Task: estimate the PET-MAD-S 1.6 (machine-learned potential) result for ordered ScSe0.8S0.2 [I4/m].
Answer: mean atomic volume 19.7 Å³/atom

Q: What does PBEsol+DMFT give for a Ca-on-Sr substitution in infinite-layer CuO2Sr (sublattice concentration 1/8)?
A: The largest paramagnetic-state d-shell local moment at long times is 0.159 μB and the max. instantaneous d moment is 0.754 μB.

Q: What does PBEsol give for a Cd-on-In substitution (5-fold site) in Au2CaIn2 [P-1] (sublattice concentration 1/12)?
A: The density of states within about 0.4 eV of the Fermi energy is 0.295 states/eV per atom.

Task: estimate the r2SCAN result for a (100)-oriented surface of HfNi2Si2 [I4/mmm] (slab thickness = 7.4 Å).
Answer: mean nearest-neighbour (NN) spacing 2.336 Å, film thickness (nucleus to nucleus) 6.018 Å and shortest nearest-neighbor distance 2.211 Å

Q: What does HSE06 give for a (110)-oriented surface of Co4Hf5Zn [P4/mmm] (slab thickness = 6.7 Å)?
A: The density of states within about 0.2 eV of the Fermi energy is 0.408 states/eV per atom, the spin polarization near E_F is 18.75 % and the largest local magnetic moment (spin contribution) is 1.700 μB.

Q: What does HSE06+D3(BJ) give for ordered W0.5Mo0.5S2 [P-6m2]?
A: The calculated largest energy gap near the Fermi level is 1.319 eV and the calculated E_LUMO − E_HOMO is 1.319 eV.
Experiment gives W0.5Mo0.5S2 (alloy, P63/mmc) a band gap of 1.4 eV (photoluminescence at ambient conditions).

Task: estimate the SevenNet-0 (machine-learned potential) result for Fe2Si2U [I4/mmm].
Answer: mean atomic volume 14.5 Å³/atom

Task: estimate the HSE06 result for a Cd-on-Ta substitution in lanthanum tantalate (LaTaO4) [Cmc2_1] (sublattice concentration 1/4).
Answer: calculated largest energy gap near the Fermi level 2.526 eV, calculated E_LUMO − E_HOMO 1.709 eV, total magnetization of the cell 3 μB and largest local magnetic moment (spin contribution) 0.832 μB

Q: What does OFR2 give for a neutral In-site vacancy (site 4 of 5) in ordered In0.625Al0.375Sb [Pm] (32-atom supercell, referenced to the pure elements) (remark: doubtful: it includes the strain energy of another functional's geometry)?
A: The formation energy is 2.69 eV.

Task: estimate the PBEsol result for VRh8 [I4/mmm].
Answer: lowest zone-center optical phonon frequency (negative if imaginary) 142.8 cm^-1

Q: What does r2SCAN give for the (110) surface of Mg4Sc5Al [P4/mmm] (7.4 Å film)?
A: The surface energy is 1.23 J m⁻².

Task: estimate the HSE06 result for a (100)-oriented film of As2Cu2Sr (about 11 Å thick, orientation given in the ordered crystal's axes, with palladium in place of the outermost copper).
Answer: WF 4.24 eV